DFT results

crystal; space group; case; measured; functional; remark; result
H2InI3Br2; P1; -; -; r2SCAN+D4; -; energy of mixing from H2InI5 and H2InBr5 in the P1 structure 7.330 meV/atom
CaIr2O6; P-31m, no. 162; -; -; PBEsol+SOC; doubtful; computed band gap 0.00 eV
La2CoNiO6; R-3, no. 148; -; -; optB88-vdW+SOC; -; magnetic moment 0.22 μB per atom
Hf2TaSe4Te2; P3m1, no. 156; -; -; LDA; -; density of states within about 0.2 eV of the Fermi level 0.382 states/eV per atom
zinc-blende BeS; F-43m; -1% uniaxial strain along [110]; -; r2SCAN; -; "lowest optical phonon at the zone centre (negative if imaginary) 556.5 cm⁻¹; mean lattice thermal conductivity at 300 K 152.9 W/(m K); mean lattice thermal conductivity at 300 K with a single isotope of each element 166.3 W/(m K)"
TiRuIrAl; F-43m; -; -; PET-OMat-S (machine-learned potential); -; bulk modulus 216 GPa
ScTiPtGa; P4mm, no. 99; -; -; HSE06; -; computed band gap 0.00 eV
Ba2AuSb; P4/mmm, no. 123; -; -; PET-OMat-S (machine-learned potential); -; bulk modulus 30 GPa
YHfB4; P6/mmm, no. 191; -; -; r2SCAN; -; formation energy -0.87 eV per atom
KInO2; P63/mmc, no. 194; +1% equibiaxial strain in (11-20); -; HSE06; -; computed band gap 3.60 eV
TiMo2NbC4; Pmm2, no. 25; -; -; r2SCAN+SOC; -; formation energy -0.43 eV per atom
LuScCS; R3m, no. 160; -; -; HSE06; -; formation energy -1.50 eV per atom
ordered Hf1.5Zr0.5Pd; P4mm, no. 99; -; -; mBEEF; -; volume 19.0 Å³ per atom
MgIn2SeS2Te; P1, no. 1; -; -; PBEsol; -; computed band gap 1.25 eV
ZrSn3Se8; P2/m; on the lattice of VSn3Se8; -; LDA; -; density of states within about 0.4 eV of the Fermi level 0.279 states/eV per atom
hexagonal WC; P-6m2; +2.4% uniaxial strain along [0001]; "unstrained WC (WC type, P-6m2): a = 2.907, c = 2.836 Å; unstrained WC (hexagonal, P-6m2): density = 15.77 g/cm³ (theoretical)"; r2SCAN; -; "lattice constant a 2.900 Å; lattice constant c 2.904 Å; density 15.37 g/cm³; mean distance to the nearest neighbour 2.216 Å; shortest distance from W to its first shell of neighbours 2.216 Å; longest distance from W to its first shell of neighbours 2.216 Å"
Ca2SrHf2O7; I4/mmm, no. 139; -; -; HLE16; -; hole mass (harmonic mean over directions) 1.797 m_e
ordered Mg0.4Zn0.6O; Imm2, no. 44; -; -; r2SCAN; -; "lattice constant a 3.226 Å; lattice constant b 16.07 Å; lattice constant c 4.554 Å; density 4.566 g/cm³; mean distance to the nearest neighbour 1.967 Å; mean distance from Zn to its 4 nearest neighbours 1.976 Å"
Al3BN2P2; P-4m2; -; -; PBEsol; -; "elastic constant C33 210.9 GPa; elastic constant C44 121.7 GPa; Poisson's ratio (Hill average) 0.246; Vickers hardness (empirical estimate) 13.99 GPa; longitudinal speed of sound in a polycrystal 9.675 km/s; transverse speed of sound in a polycrystal 5.616 km/s"
Sb2GaN2As; P3m1; -; -; r2SCAN; -; "density 6.093 g/cm³; mean distance to the nearest neighbour 2.176 Å; lattice constant a 4.033 Å; lattice constant c 8.054 Å; mean distance from the Sb site to its first shell of neighbours 2.312 Å"
V6CN5; Amm2, no. 38; with the lattice vectors of Ta6CN5; -; r2SCAN; -; density of states within about 0.4 eV of the Fermi level 0.315 states/eV per atom
Hf2MoAu; P4/mmm, no. 123; -; -; r2SCAN; -; "density 14.41 g/cm³; mean distance to the nearest neighbour 2.873 Å; lattice constant a 3.388 Å; lattice constant c 6.524 Å; mean distance from the Hf site to its 14 nearest neighbours 3.090 Å"
Pd8B3C; P422, no. 89; -; -; PBEsol; without LO-TO splitting; highest zone-center phonon 428 cm⁻¹
ZrCoPtZn; F-43m, no. 216; with the lattice vectors of ZrCoNiZn; -; PBEsol; -; magnetic moment 0.20 μB per atom
GeHfO3; R3m; -; -; r2SCAN; -; volume 13.9 Å³ per atom
ordered Mg0.25Hg0.125Zn0.625Se; P3m1, no. 156; -; -; PBEsol; -; volume 24.0 Å³ per atom
VAl5; P6322, no. 182; -; -; LDA; -; volume 14.6 Å³ per atom
Ga3AlAs4; Amm2; -; Ga0.75Al0.25As (alloy, F-43m): band gap = 1.81 eV (film, 300 K, direct, reflectivity); HSE06; -; computed band gap 1.62 eV
Pb2SeS; P4/mmm; -; PbS0.5Se0.5 (alloy, Fm-3m): band gap = 0.33 eV (300 K); PBEsol; doubtful: the gap is so narrow that the bands may be crossed or inverted; computed band gap 0.08 eV
cubic perovskite SrFeO3; -; +3% equibiaxial strain in (110); unstrained SrFeO3 (perovskite, Pm-3m): ordered moment = 2.7 μB (for Fe, 77 K, helical spin structure); PBEsol; -; "density of states within about 0.2 eV of the Fermi level 0.225 states/eV per atom; spin polarisation near the Fermi level -27.20 %; largest spin moment on one atom 2.757 μB; energy relative to the unstrained cell 20.50 meV/atom; mean in-plane stress, positive in tension 9.589 GPa"
Zn3PtSn8; Pm-3m, no. 221; -; -; r2SCAN; without LO-TO splitting; highest zone-center phonon 148 cm⁻¹
InWN3; R3c; -; -; r2SCAN; -; static dielectric constant 34.6